Crystal  Space group  Case  Theory  Remark  Result  measured
PtAu5  Cmmm  -  PBEsol  -  cell volume per atom 16.6 Å³ per atom  -
CoAuSn4  -  (10-10) film, about 8 Å thick ({211} on the underlying cubic axes), with Sb for the outermost Sn  optB86b-vdW  doubtful: a label or description may not fit the structure that was computed  vacuum work function 4.54 eV  -
chromium manganese selenide CrMnSe4  No. 10  atomically thin sheet, 1 layer  r2SCAN  -  magnetic moment 0.89 μB per atom  -
cubic CeO2(311) surface  -  9.8 Å film  HISS  -  calculated smallest direct gap 4.300 eV  bulk CeO2 (cubic fluorite, Fm-3m): smallest direct gap 3.27 eV (powder, UV-vis absorption)
C2InSbV4  No. 187  Ta_{V} (site 2 of 2), 1 in 16  r2SCAN  -  a-axis lattice constant 3.128 Å; c 12.86 Å; mean distance between the dopant and its 3 nearest neighbours 2.136 Å; volumetric strain based on volume per atom 1.067 %  -
beryllium cadmium tin arsenide BeCdSn2As4  No. 82  (100) surface, 5.8 Å film  HSE06  -  ionization energy 5.02 eV  -
N2OZr6  No. 58  neutral B_{i}, 36-atom cell, from the pure elements  SevenNet-0 (machine-learned potential)  -  formation energy -0.60 eV  -
scandium zirconium oxide Sc3ZrO  No. 8  neutral v_{Sc} (site 2 of 4), 30-atom cell, from the pure elements  PET-OMAD-S (machine-learned potential)  -  formation energy 2.10 eV  -